formula; space group; system; lab value; functional; remark; result
LaCu2O4; I41/a; -; -; GGA-PBEsol; the magnetic order is undecided; magnetic moment 0.00 μB per atom
Li3TaO4; Pmn21; -; -; r²SCAN; -; formation energy -2.67 eV per atom
BaB2O4; P21/c; start: r²SCAN; -; G₀W₀@r²SCAN; -; "least direct gap by G0W0 from r2SCAN 8.53 eV; excess of the least direct gap over the band gap by G0W0 from r2SCAN 0.06 eV"
Ba3Zr2O7; I4/mmm; -; -; HSE; -; calculated least direct gap 4.86 eV
CsNdZnTe₃; No. 63; -; -; HSE; 4f levels left out; calculated band gap 2.02 eV
EuHPO₄; No. 11; -; -; r²SCAN+rVV10; -; "density 4.97 g/cm³; energy above competing phases 31 meV/atom; cohesive energy 5.39 eV/atom"
KAlICl₃; No. 33; -; -; r²SCAN; -; volume 36.3 Å³ per atom
Sr₂Mn₃P₃F; No. 129; -; -; r²SCAN+rVV10; -; "largest atomic moment 3.64 μB; magnetisation 0.00 T"
SrFeH₈; No. 68; -; -; r²SCAN; -; "density 3.09 g/cm³; energy above competing phases 52 meV/atom; cohesive energy 2.72 eV/atom"
KNa(NO3)2; R-3; -; -; r²SCAN; -; formation energy -1.02 eV per atom
CoNiAl2; P4/mmm; -; -; r²SCAN; -; "largest atomic moment 0.99 μB; magnetisation 0.25 T; size of the spin polarisation at Fermi level 33 %; lead of parallel spins over the best other order 27 meV per magnetic atom"
CePtSi₂; No. 63; -; ordered moment 0.45 μB (CeNiGe2-type orthorhombic, powder, for Ce, 0.3 K, neutron diffraction); r²SCAN; -; "largest atomic moment 0.87 μB; magnetisation 0.00 T; size of the spin polarisation at Fermi level 0.0 %; lead of parallel spins over the best other order -14 meV per magnetic atom"